DFT (r2SCAN) run on Al3Ni2Ru3Ti2 (#99), (110) slab, slab thickness = 6.4 Å finished: DOS near E_F (about ±0.2 eV) = 0.610 states/eV per atom
DFT (LDA) run on NbSi2C3 (#8), B_C center (next to 2 Nb and 2 Si), 1 out of 15 finished: DOS near E_F (about ±0.4 eV) = 0.304 states/eV per atom
DFT (r2SCAN) run on BiGa2SbO8 (#65), neutral V_Bi center, pure-element reservoirs, 48-atom supercell finished: defect formation enthalpy ΔH_f = 11.14 eV
M06-HF run on Ga2Te2Se (#9) finished: theoretical E_gap = 6.87 eV [experiment: Ga2Te2Se (defect zincblende, vacancies without long-range order, F-43m): band gap = 1.27 eV (optical transmission and reflectance)]
rev-vdW-DF2 run on Ga2InTe3 (#12), sheet, 2-layer stack finished: theoretical smallest valence-to-conduction band gap at the same k-point = 1.127 eV
DFT (LDA) run on RuNiCo6Rh4 (#2) finished: total magnetic moment per atom = 0.80 Bohr magnetons per atom
DFT (PBEsol) run on BaSr3Sn2O8 (Amm2) (remark: doubtful) finished: direction-averaged hole mass m_h (harmonic mean) = 1.387 mₑ
PBEsol+D3(BJ) run on Hg2Cd3SeTe4 (#44), (100) slab, slab thickness = 4.6 Å finished: electron affinity χ = 3.51 eV
DFT (PBEsol) run on SrAu3Zn2 (P6/mmm), Li substituting for Zn, 25% Li (remark: doubtful) finished: DOS near E_F (about ±0.4 eV) = 0.379 states/eV per atom
TPSS run on MoTiHf6C6N2 (#44) (remark: doubtful: it includes the strain energy of another functional's geometry) finished: energy of mixing ΔE_mix (reference states: Hf3MoC3N and Hf3TiC3N, both in space group Amm2) = 0.494 meV per atom
DFT (PBEsol) run on Ga2Tb (#191) finished: total magnetic moment per atom = 2.01 Bohr magnetons per atom
DFT (r2SCAN) run on Ga3Pd4Y2Ge (#115) finished: lattice constant a = 4.158 Å, lattice parameter c = 10.57 Å
DFT (PBEsol) run on tetragonal scheelite VBiO4, Nb_Bi center, 1 out of 4 finished: total spin moment m_s of the cell = 2 Bohr magnetons, maximum local spin moment = 0.583 Bohr magnetons
DFT (r2SCAN) run on Ag4Cu3Al (R3m) finished: DOS near E_F (about ±0.2 eV) = 0.278 states/eV per atom
DFT (r2SCAN) run on Mo2GeSi3 (#99), (110) slab, slab thickness = 9.1 Å finished: mean distance to the closest neighbouring atom = 2.536 Å, extent of the slab's atomic coordinates along the surface normal = 7.199 Å, shortest interatomic distance = 2.489 Å
r2SCAN+rVV10 run on cubic CdS (#216), Pd_Cd center, 1 out of 16 finished: total spin moment m_s of the cell = 2 Bohr magnetons, maximum local spin moment = 0.905 Bohr magnetons
DFT (r2SCAN) run on SnZn2Se2S2 (#3) finished: strong-absorption onset (α = 10 μm⁻¹) = 2.626 eV, R at 589 nm = 23.30 %, real part of the complex refractive index at 589 nm = 2.849, k (589 nm) = 0.208, real part of the complex refractive index at 193 nm = 2.326, k (193 nm) = 1.709
optB88-vdW run on Ti2Rh (I4/mmm) finished: DOS near E_F (about ±0.4 eV) = 0.658 states/eV per atom
HSE06+D3(BJ) run on Hf2VSnSe8 (P2/m), sheet, 1 layer (remark: not the ground state) finished: total magnetic moment per atom = 0.08 Bohr magnetons per atom
HISS run on IrSc2Mg, (110) film, around 9 Å in thickness, indices relative to the ordered structure's axes finished: electron work function = 3.75 eV
optB88-vdW run on La3Ru2Cu4 (C2/m) finished: DOS near E_F (about ±0.2 eV) = 0.634 states/eV per atom
DFT (r2SCAN) run on HgGeF6 (R-3), neutral Li interstitial, 32-atom cell finished: largest host-atom relaxation distance = 0.326 Å
vdW-DF3-opt2 run on Ba6NO3F2 (#12), (010) slab, slab thickness = 11.7 Å finished: DOS near E_F (about ±0.2 eV) = 0.328 states/eV per atom
r2SCAN+D3(BJ)-ATM run on VTaGe (#62), (010) slab, slab thickness = 3.4 Å finished: electron work function = 4.08 eV
DFT (r2SCAN) run on CuSc3Mg3Ge2 (#157), Ga_Ge center, 1 out of 6 finished: substitution energy = 0.54 eV
DFT (PBEsol) run on CoTaZrSi2 (#119), (100) slab, slab thickness = 3.8 Å finished: electron work function = 4.00 eV
DFT (r2SCAN) run on ZnNi2Sc (#123), (110) slab, slab thickness = 11.0 Å finished: electron work function = 4.17 eV
hybrid DFT (HSE06) run on Co7AlSi8 (#1), dopants far apart (remark: doubtful: it includes the strain energy of another functional's geometry) finished: pair interaction energy (negative = attractive) = 0.275 eV
hybrid DFT (HSE06) run on SrBa4B3N6 (#229), neutral O_i center, pure-element reservoirs, 28-atom supercell (remark: doubtful: it includes the strain energy of another functional's geometry) finished: defect formation enthalpy ΔH_f = -5.92 eV
MACE-MPA-0 (machine-learned potential) run on YLaO4 (#8) finished: mean atomic volume = 14.4 Å^3/atom
vdW-DF3-opt1 run on AlTi2C MAX phase, Si_Ti center, 1 out of 16 finished: DOS near E_F (about ±0.4 eV) = 0.415 states/eV per atom
DFT (PBEsol) run on Cu3NiLa3 (#12), (001) slab, slab thickness = 14.5 Å finished: electron work function = 3.05 eV